crystal, symmetry, case, theory, remark, result, observed
AlAs2Ga2N, "Pm, #6", -, MACE-MPA-0 (machine-learned potential), -, energy of formation -0.31 eV/atom, -
ordered Hf0.5Zr0.5N, "P-6m2, #187", -, DFT-PBEsol, -, density of states within about 0.2 eV of the Fermi level 0.260 states/eV per atom, -
O4Pb3Zn, "P4mm, #99", +1% axial strain in the [100] direction, HSE06@PBE, -, theoretical band gap 2.33 eV, -
ordered Si0.5Ge0.5, "Pmm2, #25", "(001) plane strained biaxially by +2.4%, remaining dimensions unchanged", DFT-PBE, without LO-TO splitting, top optical phonon 432 cm-1, "Si0.5Ge0.5 (diamond-type random alloy, Fd-3m): highest zone-centre phonon 490 cm⁻¹ (film, 300 K, Raman scattering)"
InN3Y2, "Immm, #71", -, DFT-PBE, -, bulk modulus 155 GPa, -
GeN4SiZn2, "Pc, #7", -, DFT-PBEsol, -, theoretical band gap 2.41 eV, -
CdI2-type Se2Sn, -, -1.5% axial strain in the [1-100] direction, PBE+D3(BJ), -, volume 25.4 Å³/atom, unstrained Se2Sn (P-3m1): volume 25.74 Å³/atom (diffraction)
ordered InP0.5As0.5, "P-4m2, #115", +1% axial strain in the [001] direction, DFT-HSE06, -, theoretical smallest direct gap 0.671 eV, -
BaTiO3, Amm2, -, GW (G0W0@LDA), -, theoretical band gap 3.80 eV, "BaTiO3 (perovskite): band gap 3.2 eV (approximate, undoped)"
GeIn2O7Si, "Cm, #8", "(010) plane strained biaxially by +2.4%, remaining dimensions unchanged", PBE0@PBE, -, theoretical smallest direct gap 4.295 eV, -
Hf2O8TiZr, "P-42m, #111", biaxially strained by +1.2% in the (001) plane, DFT-PBEsol, doubtful, mean electron mass 2.58 m_e, -
AgLi2, "P6/mmm, #191", -, DFT-PBEsol, -, density 4.316 g/cm³; mean distance to the nearest neighbour 2.624 Å; lattice constant a 4.430 Å; lattice constant c 2.757 Å; mean distance from the Ag site to its 14 nearest neighbours 2.884 Å, -
ClHg, "Pm-3m, #221", -, PBEsol+D3(BJ), -, theoretical band gap 0.00 eV, ClHg (I4/mmm): band gap 3.5 eV
hcp Pb, "P63/mmc, #194", -, DFT-PBEsol, -, bulk modulus 47 GPa, "bulk modulus 46.63 GPa (hcp, high-pressure phase, extrapolated to zero pressure, diamond anvil XRD)"
C6MoTa4W, "P3m1, #156", -, PET-OMAD-S (machine-learned potential), -, energy of formation -0.41 eV/atom, -
GaInO6Sc2, "Cm, #8", "Cm-ordered, unlike-pair fraction 29%", DFT-PBE, -, volume 12.5 Å³/atom, -
CdMgSSe, "Pmm2, #25", -, DFT-PBE, -, lowest optical phonon at the zone centre (negative if imaginary) 65.40 cm⁻¹, -
O3SrTi, "P4mm, #99", -, DFT-HSE06, -, theoretical smallest direct gap 3.763 eV, "O3SrTi (cubic perovskite, Pm-3m): smallest direct gap 3.77 eV (single crystal, 300 K, spectroscopic ellipsometry)"
N2OTiZr, "Cc, #9", biaxially strained by -3% in the (001) plane, DFT (LDA), -, theoretical smallest direct gap 1.880 eV, -
CsCl-type MnNi, -, sheared by +4.5% between the [001] and [110] axes, DFT-PBEsol, -, mean distance to the nearest neighbour 2.431 Å; shortest distance from Ni to its first shell of neighbours 2.431 Å; longest distance from Ni to its first shell of neighbours 2.537 Å, -
ordered In0.625Al0.375N, "P1, #1", -, vdW-DF2, doubtful: it includes the strain energy of another functional's geometry, energy of formation -0.58 eV/atom, -
ordered Sc0.8Al0.2N, "Immm, #71", -, DFT-PBEsol, -, shear modulus (Hill average) 162.6 GPa; Young's modulus (Hill average) 390.6 GPa; Poisson's ratio (Hill average) 0.202; longitudinal speed of sound in a polycrystal 10.03 km/s; transverse speed of sound in a polycrystal 6.132 km/s; elastic Debye temperature 916.7 K, -
In4N5Y, "C2/m, #12", -, DFT-PBEsol, doubtful, mean electronic relative permittivity 10.08; long-wavelength refractive index (mean over directions) 3.175, -
CoFe14Ni, "Cmmm, #65", biaxially strained by +1% in the (001) plane, DFT-PBE, -, density of states within about 0.4 eV of the Fermi level 0.804 states/eV per atom; spin polarisation near the Fermi level -2.53 %; largest spin moment on one atom 2.560 μB, -
rutile O2V, -, in the ferromagnetic phase, WC, -, density of states within about 0.4 eV of the Fermi level 0.517 states/eV per atom; spin polarisation near the Fermi level 82.81 %; largest spin moment on one atom 1.008 μB, -
ordered WGe0.2Si1.8, "Imm2, #44", -2.4% axial strain in the [010] direction, DFT-PBE, -, density of states within about 0.4 eV of the Fermi level 0.154 states/eV per atom, -
AgPtRu2, "P3m1, #156", at 4 GPa, DFT-r2SCAN, -, change in volume -1.653 %, -
BiGeS4Sb, "R3m, #160", -, rev-vdW-DF2, -, density 5.278 g/cm³; mean distance to the nearest neighbour 2.682 Å; lattice constant a 3.910 Å; lattice constant c 37.89 Å; mean distance from the S site to its first shell of neighbours 2.823 Å, -
MnO3Sn, "R3c, #161", -, WC, -, net moment 0.00 μB/atom, -
LiFeN, P63mc, +1.5% uniaxial strain along [0001], DFT-PBE, -, volume 11.1 Å³/atom, -
CrIr3, Pm-3m, -, DFT-PBE, without LO-TO splitting, top optical phonon 174 cm-1, -
B1 GaN, -, -0.8% axial strain in the [111] direction, PW91, -, hole mass (harmonic mean over directions) 0.649 m_e, unstrained GaN (P63mc): hole mass 0.6 m_e (300 K)